Computed values

PET-OMAD-S (machine-learned potential) gives VNbO$_5$ (Cc) a volume per atom of 11.2 Å³/atom.
r2SCAN+SOC gives Ti4PbSiC2 (P-6m2) a volume per atom of 14.2 Å³/atom.
PBEsol gives fcc gold a volume per atom of 17.0 Å³/atom. Experimentally, it has a volume of 16.88 Å³/atom (293 K, diffraction).
r2SCAN gives ordered Mg$_{0.25}$Hg$_{0.75}$S (R3m) (+2% uniaxial strain along [1-100]) a volume per atom of 25.4 Å³/atom.
HSE06 gives GaPtTiLi (F-43m) a volume per atom of 14.1 Å³/atom.
rev-vdW-DF2 gives CuSc$_2$GeO$_5$ (P3m1) a volume per atom of 12.1 Å³/atom.
PET-MAD-S 1.6 (machine-learned potential) gives Zr$_3$O (P6$_3$22) (+1.5% biaxial strain in the (11-20) plane) a volume per atom of 18.3 Å³/atom. When unstrained Zr3O (R-3c) is measured, the volume is 17.83 Å³/atom (diffraction).
OFR2 gives Mg2Sc2Ti (I4/mmm) a volume per atom of 21.6 Å³/atom.
MS-B86bl gives Al$_2$CoRu$_2$Nb (Pmma) a volume per atom of 13.7 Å³/atom.
r2SCAN gives CoTiO3 (Pnma) a volume per atom of 9.9 Å³/atom. When CoTiO3 (R-3) is measured, the volume is 10.27 Å³/atom (diffraction).
PBEsol predicts that Co$_3$W (R-3m) has a volume per atom of 11.1 Å³/atom. Measurements on Co3W (P63/mmc) find a volume of 11.69 Å³/atom (diffraction).
PBEsol predicts that ordered Y$_3$Ru$_2$Zn$_{0.5}$Cd$_{0.5}$ (P4/mmm) (at 3 GPa) has a volume per atom of 19.8 Å³/atom.
HSE06+D3 predicts that CdClI (P-1) (Cm order with 58% unlike pairs) has a volume per atom of 32.7 Å³/atom.
PBEsol gives C₂Mn₄PtV (Immm, no. 71) a volume per atom of 9.9 Å³/atom.
PBEsol gives HfGe$_3$O$_8$ (P-1) (P-1 order with 46% unlike pairs) a volume per atom of 10.0 Å³/atom.
r2SCAN gives Zn$_2$GeTe$_4$ (I-42m) a volume per atom of 31.0 Å³/atom.